We ran DFT (r2SCAN) on TaCo2B4 (Immm) and found that its heat of formation is -0.5 eV/atom.
We ran r2SCAN+rVV10 on LiZn2ScS4 (11-20) (P3m1) and found that its surface energy is 0.9 J/m2.
When GaSnTaO6 (Pnc2) is calculated with r2SCAN+rVV10, the atomic volume is 11 Å^3/atom.
We ran hybrid DFT (HSE06) on Ba2CeTaO5N (I4mm) and found that its theoretical smallest direct band-gap energy E_g,dir is 3.42 eV, its volumetric mass density is 7.35 g/cm^3 and its energy above the convex hull of competing phases is 49 meV atom⁻¹.
When Cu5FeSc4Al2O13 (P-6m2) is calculated with r2SCAN+U, the net magnetic moment μ is 0.0 μ_B/atom.
When In2Ge2Te (118) (I4_1/amd) is calculated with r2SCAN+rVV10, the electron work function is 4.4 eV.
We ran r2SCAN+rVV10 on FeMoSi2N4F2 (Cm) and found that its bulk elastic modulus is 100 GPa.
We ran DFT (r2SCAN) on LiRuO3 (R-3) and found that its bulk elastic modulus is 84 GPa.
When Co2Hf2NbN5 (P1) is calculated with DFT (r2SCAN), the net magnetic moment μ is 0.0 μ_B/atom.
When VO (P6_3/mmc) (double counting: following, kelvin: 600) is calculated with r2SCAN+DMFT at 600 K, paramagnetic, the max. long-lived local moment m_z (DMFT, PM phase) is 2.80 Bohr magnetons and the largest instantaneous local magnetic moment along one axis from DMFT is 2.89 Bohr magnetons.
When LuRu (Pm-3m) is calculated with DFT (r2SCAN), the atomic volume is 18 Å^3/atom. In the lab, it shows a volume of 18.45 Å³/atom (diffraction).
We ran r2SCAN+rVV10 on LiPb3MnTa4S9 (R3m) and found that its volumetric mass density is 7.82 g/cm^3, its E_coh is 5.30 eV/atom and its N(E_F) is 0.19 per eV per atom.
We ran r2SCAN+rVV10 on SrRu2Te5 (P2_1/c) and found that its atomic volume is 27 Å^3/atom.
We ran r2SCAN+rVV10 on Bi2ZrSnS6 (Pmn2_1) and found that its heat of formation is -0.9 eV/atom.
When Hf6AlP2 (Pnma) is calculated with r2SCAN+rVV10, the atomic volume is 19 Å^3/atom.
We ran AFQMC on the volume (with the RPA's size correction) on clinopyroxene CaMgGe2O6 and found that its bulk modulus from auxiliary-field quantum Monte Carlo is 98 GPa, its AFQMC atomic volume is 11.88 Å^3/atom and its AFQMC volume correction is 0.1 %.
When FeNi3As8 (P2/m) (double counting: fixed, bands: r2scan, kelvin: 600) is calculated with r2SCAN+DMFT at 600 K with a fixed double counting, the percentage of magnetic-ion-derived states at the poorer edge of the DMFT gap E_g, reported as 0 if E_g is zero or set by a wide band is 0.00 %.
When Mn4Ni2As (P4/mmm) is calculated with DFT (r2SCAN), the energy of the lowest non-altermagnetic order relative to the lowest altermagnetic order is -47.3 meV per magnetic atom.
When Fe3Co3Rh2 (R-3m) is calculated with DFT (r2SCAN), the bulk elastic modulus is 203 GPa.
We ran r2SCAN+rVV10 on Au2S (Cmce) (no spin) and found that its theoretical energy band gap is 1.8 eV.
We ran DFT (r2SCAN) on ScGa5As (P1) and found that its volumetric mass density is 5.51 g/cm^3, its energy above the convex hull of competing phases is 123 meV atom⁻¹, its E_coh is 3.35 eV/atom and its N(E_F) is 0.28 per eV per atom.
We ran r2SCAN+rVV10 on AgPSe (Pnma) and found that its shear modulus μ is 11 GPa and its Young's modulus E is 30 GPa.
When LiTa3N4 (Pmma) (start: HSE06) is calculated with G₀W₀@HSE06 with spin-orbit coupling, the G0W0 class margin is 0.46 eV, the E_inv (G0W0, negative for inverted bands) is -1.32 eV and the lasting inversion energy E_inv at the G_0W_0 level is -0.46 eV.
We ran r2SCAN+U on V3O5 (C2/c) and found that its volumetric mass density is 3.99 g/cm^3 and its energy above the convex hull of competing phases is 106 meV atom⁻¹. In the lab, V3O5 (Magnéli phase, P2/c) shows a density of 4.76 g/cm³.
When FeCoPd2Pt2 (Amm2) is calculated with DFT (r2SCAN), the net magnetic moment μ is 1.1 μ_B/atom.
When CuGa3P2S2 (P-4m2) (light: 638, lifetime: 1, gap: HSE06, bands: semilocal) is calculated with HSE06, with r2SCAN's spin-orbit correction, the theoretical absorber band gap in the cell is 1.90 eV.
When YMo4N5 (Pmc2_1) is calculated with DFT (r2SCAN), the atomic volume is 12 Å^3/atom.
When Cu3RuO4 (P-1) is calculated with DFT (r2SCAN), the atomic volume is 11 Å^3/atom.
When U2Nb (P6/mmm) (no spin) is calculated with DFT (r2SCAN), the volumetric mass density is 16.56 g/cm^3, the E_coh is 5.77 eV/atom and the N(E_F) is 1.344 per eV per atom.
We ran r2SCAN+rVV10 on YC (C2/m) and found that its heat of formation is -0.4 eV/atom.
When Fe5ZrO8 (R3m) is calculated with hybrid DFT (HSE06), the theoretical smallest direct band-gap energy E_g,dir is 1.76 eV.
We ran DFT (r2SCAN) on NaGaH4 (100) (Cmcm) and found that its ionization energy is 7.0 eV.